First-principles data

As measured, Ir (Fm-3m) has a volume of 14.15 Å³/atom (diffraction). With LDA, we obtain for Ir a volume of 14.0 A^3/atom.
Calculations on MgZnO₂ (space group P4̄m2) (+1% biaxial strain in the (100) plane) with PBE+rVV10L yield a volume of 12.3 A^3/atom.
Calculations on antiperovskite Ni₃ZnN with PBE+rVV10L yield a volume of 10.6 A^3/atom.
Experiment gives unstrained SiC (F-43m) a volume of 10.35 Å³/atom (diffraction). Calculations on 3C-SiC (space group F4̄3m) (-3.6% biaxial strain in the (001) plane) with PET-OMAD-S (machine-learned potential) yield a volume of 9.9 A^3/atom.
With PBE, we obtain for TiNbC (space group P3m1) a volume of 13.7 A^3/atom.
With PBEsol, we obtain for ScY2GaN4 (space group R-3m) a volume of 12.3 A^3/atom.
With PET-OMat-S (machine-learned potential), we obtain for TiTaVC₂ (space group R3m) a volume of 11.8 A^3/atom.
As measured, LaSb (Fm-3m) has a volume of 33.93 Å³/atom (diffraction). With SCAN, we obtain for rock-salt LaSb a volume of 34.9 A^3/atom.
Experimentally, Ta (Im-3m) at ambient pressure has a volume of 18.01 Å³/atom (diffraction). With PBEsol, we obtain for Ta (space group Im-3m) (at 16 GPa) a volume of 16.5 A^3/atom.
With PBE, we obtain for wurtzite MgSe (space group P63mc) a volume of 27.5 A^3/atom.
With PBEsol, we obtain for CaSn (space group Cmcm) a volume of 29.4 A^3/atom.
In the lab, BaHgO2 (P6322) shows a volume of 20.59 Å³/atom (diffraction). With LDA, we obtain for BaHgO₂ (space group R3̄m) a volume of 21.9 A^3/atom.
As measured, unstrained IrO2 (P42/mnm) has a volume of 10.68 Å³/atom (diffraction). Calculations on IrO2 (space group P42/mnm) (+1.2% biaxial strain in the (001) plane) with SevenNet-0 (machine-learned potential) yield a volume of 11.1 A^3/atom.
With LDA, we obtain for Ga₄SbP₃ (space group P4̄3m) a volume of 21.6 A^3/atom.
Measurements on Li2CaGeO4 (I-42m) find a volume of 10.89 Å³/atom (diffraction). Calculations on Li2CaGeO4 (space group I-42m) with PET-OMat-S (machine-learned potential) yield a volume of 11.3 A^3/atom.
When unstrained PdTe2 (P-3m1) is measured, the volume is 23.90 Å³/atom (113 K, diffraction). With PET-MAD-S 1.6 (machine-learned potential), we obtain for 1T-PdTe₂ (+2.4% biaxial strain in the (0001) plane) a volume of 25.7 A^3/atom.
As measured, unstrained ZnTe (F-43m) has a volume of 28.08 Å³/atom (diffraction). With revPBE, we obtain for ZnTe (+1.6% biaxial strain in the (001) plane) a volume of 30.9 A^3/atom.
Experimentally, Ge (Fd-3m) at ambient pressure has a volume of 22.63 Å³/atom (diffraction). With GFN1-xTB (tight binding), we obtain for hexagonal-diamond Ge (space group P63/mmc) (at 3 GPa) a volume of 23.4 A^3/atom.
Calculations on Cd4Te3S (space group P-43m) with LDA yield a volume of 30.2 A^3/atom.
Experiment gives MgS (Fm-3m) a volume of 17.61 Å³/atom (diffraction). With PBEsol, we obtain for rock-salt MgS (space group Fm-3m) a volume of 17.4 A^3/atom.
When IrGa (Pm-3m) is measured, the volume is 13.55 Å³/atom (diffraction). With LDA, we obtain for B2 IrGa a volume of 13.5 A^3/atom.
Experiment gives TiRu (Pm-3m) a volume of 14.47 Å³/atom (diffraction). Calculations on B2 TiRu with r2SCAN yield a volume of 14.4 A^3/atom.
In the lab, LiIrGa2 (Fm-3m) at ambient pressure shows a volume of 13.53 Å³/atom (diffraction). Calculations on full-Heusler LiIrGa₂ (at 9 GPa) with PET-OMAD-S (machine-learned potential) yield a volume of 12.8 A^3/atom.
Experimentally, GaP (F-43m) has a volume of 20.24 Å³/atom (diffraction). Calculations on GaP with vdW-DF2 yield a volume of 22.7 A^3/atom.
With PBE, we obtain for TaNbMo (space group I4mm) a volume of 17.3 A^3/atom.
Calculations on YScIn2N4 (space group I-4m2) with PBEsol yield a volume of 12.7 A^3/atom.
Calculations on Na₂HI (space group P4/mmm) with MS2 yield a volume of 27.3 A^3/atom.
With PBEsol, we obtain for Co3OsAl4 (space group Im-3m) a volume of 11.9 A^3/atom.
As measured, unstrained BN (F-43m) has a volume of 5.91 Å³/atom (diffraction). Calculations on BN (space group F-43m) (-1.5% biaxial strain in the (001) plane) with PET-OMat-S+D3(BJ) (machine-learned potential) yield a volume of 5.7 A^3/atom.
With PBEsol, we obtain for Mg₃CdO₄ (space group Pm3̄m) a volume of 10.6 A^3/atom.
When ZrN (Fm-3m) is measured, the volume is 11.99 Å³/atom (diffraction). With LDA, we obtain for rock-salt ZrN (space group Fm3̄m) a volume of 11.6 A^3/atom.
Calculations on InGa2Sb3 (space group I-4m2) with PET-OMAD-S (machine-learned potential) yield a volume of 30.5 A^3/atom.